{"formula": "Ca2Sb2O7", "sg": "Imma", "xc": "r²SCAN+rVV10", "elastic shear modulus [GPa]": 98, "E-modulus [GPa]": 243}
{"formula": "Ca3N", "sg": "P-3m1, no. 164", "xc": "r²SCAN+rVV10", "magnetic moment per atom [μB/atom]": 0.00}
{"formula": "CdGaAsS", "sg": "Pca21, no. 29", "xc": "r2SCAN", "magnetic moment per atom [μB/atom]": 0.00}
{"formula": "Lu3BO6", "sg": "Cmc21", "case": "(221) surface", "xc": "r2SCAN", "γ_surf [J m-2]": 1.16}
{"formula": "Ag2InGaTe2Se2", "sg": "C2, no. 5", "xc": "HSE06", "theoretical E_g [eV]": 1.11}
{"formula": "CuRuO4", "sg": "Pnc2, no. 30", "xc": "r²SCAN+DMFT at 600 K", "remark": "with mostly assumed scattering", "κ_e(600 K) from paramagnetic DMFT [W/m·K]": 8.6}
{"formula": "h-barium titanate", "xc": "r²SCANh", "formation energy from the elements [eV/atom]": -3.43, "experiment": "BaTiO3 (P4mm): formation enthalpy = -1659.8 kJ/mol (298 K)"}
{"formula": "K3GdI6", "sg": "P21/c, no. 14", "xc": "r²SCAN+rVV10", "remark": "the magnetic order is undecided", "maximum magnetic moment on an individual atom [μ_B]": 7.00, "saturation magnetic polarisation J_s [T]": 0.19, "energetic preference for ferromagnetism over the lowest-lying alternative ordering [meV per magnetic atom]": 0.0}
{"formula": "Na4MgIn(PO4)3", "sg": "R3c, no. 161", "xc": "HSE06", "remark": "without LO-TO splitting", "top zone-centre optical mode [cm-1]": 1199}
{"formula": "Ti2MnBe", "sg": "Fm-3m, no. 225", "case": "(1 1 0) slab, no spin", "xc": "r2SCAN", "γ_surf [J m-2]": 2.53}
{"formula": "layered perovskite strontium orthotitanate", "case": "temperature: 300", "xc": "Boltzmann equation in the hybrid HSE06", "average lattice thermal conductivity at 300 K from the Boltzmann transport equation (HSE06) [W/m·K]": 5.73, "HSE06-BTE phonon thermal conductivity at 300 K, minimised over all directions [W/m·K]": 4.67, "lattice thermal conductivity anisotropy ratio κ_max/κ_min at 300 K (BTE, HSE06)": 1.34, "mean relative phonon linewidth at 300 K (BTE, HSE06) [%]": 3.89, "relative coherence contribution to the lattice thermal conductivity at 300 K (BTE, HSE06) [%]": 9.16, "experiment": "Sr2TiO4 (I4/mmm): thermal conductivity = 2.9 W/(m K) (film, 200 nm, along c, 295 K, time-domain thermoreflectance)"}
{"formula": "Nd2EuS4", "sg": "I-42d, no. 122", "xc": "r²SCAN with independent particles and HSE06's gap", "polarization-dependent absorption edge shift [eV]": 0.11, "ion-clamped dielectric constant within the independent-particle approximation (IPA)": 7.40, "theoretical maximum solar cell efficiency for a film 500 nm thick [%]": 27.6, "absorption coefficient at 589 nm [per μm]": 12.87}
{"formula": "Ti4MoC5", "sg": "R-3m, no. 166", "xc": "r²SCAN, quasi-harmonic to first order", "mean linear thermal expansion coefficient at 300 K from r2SCAN [×10⁻⁶ K⁻¹]": 6.6, "r²SCAN mean coefficient of linear thermal expansion (CLTE) between 300 and 1000 K [×10⁻⁶ K⁻¹]": 8.1, "r2SCAN Grüneisen parameter γ at 300 K": 1.89, "isochoric temperature derivative of pressure at 300 K from r2SCAN [MPa/K]": 5.44}
{"formula": "CuCrSnS4", "sg": "P4122, no. 91", "xc": "r2SCAN", "magnetic moment per atom [μB/atom]": 0.00}
{"formula": "La(CN2)F", "sg": "Cmcm, no. 63", "xc": "r²SCAN+rVV10", "average volume per atom [Å^3/atom]": 13.1}
{"formula": "Tl3NbSe4", "sg": "I-43m, no. 217", "xc": "strained cells' levels (r²SCAN, without spin-orbit coupling)", "conduction-band deformation potential [eV]": 0.9}
{"formula": "CrB-type YCo", "xc": "r²SCAN+DMFT at 600 K with a fixed double counting", "DMFT-calculated visible light transmission (VLT) through a 10 nm metal layer [%]": 23, "PM-phase bandgap E_g in the DMFT calculation of optical spectra [eV]": 0.0, "optical spectral weight ratio SW_DMFT/SW_band (0.5 eV cutoff) [%]": 102, "α_DMFT(λ = 5000 nm) [per μm]": 20.7, "DMFT reflectance at 5000 nm [%]": 78, "flat-surface solar absorptivity calculated by DMFT [%]": 39.3}
{"formula": "ScNi", "sg": "Pm-3m, no. 221", "case": "(1 1 1) slab, no spin", "xc": "PBEsol", "γ_surf [J m-2]": 1.71}
{"formula": "1T-germanium ditelluride", "sg": "P-3m1, no. 164", "case": "(10-12) slab", "xc": "r²SCAN+rVV10", "remark": "perhaps lowered by a distortion", "γ_surf [J m-2]": 0.22}
{"formula": "Sc6N5", "sg": "C2/m", "xc": "r2SCAN", "r2SCAN electron-phonon resistivity at 300 K in the lowest-resistivity direction, including any SOC correction [micro-ohm cm]": 16.33}
{"formula": "Pd7InAs2", "sg": "I4/mmm, no. 139", "case": "(1 0 3) slab", "xc": "r²SCAN+rVV10", "electron work function [eV]": 4.54}
{"formula": "AgIn2AsTe2", "sg": "Cc, no. 9", "xc": "HSE06", "theoretical E_g [eV]": 0.69}
{"formula": "magnesioferrite (magnesium ferrite)", "xc": "r²SCAN+U", "magnetic moment per atom [μB/atom]": 0.00, "experiment": "saturation moment per atom = 0.157 μB (spinel)"}
{"formula": "TaMo2O6", "sg": "P42/mnm, no. 136", "xc": "HSE06", "remark": "without spin-orbit coupling", "N_v*K* (electrons, HSE06)": 0.9, "HSE06 conduction-band effective mass in the light-mass direction [m_e]": 1.04, "m_e* (HSE06, heaviest direction) [m_e]": 1.11, "minimum vertical separation between the two lowest conduction bands near the CBM (HSE06) [eV]": 0.62, "assured electron complexity factor (HSE06)": 0.9, "assured electron density-of-states effective mass (HSE06) [m_e]": 0.96}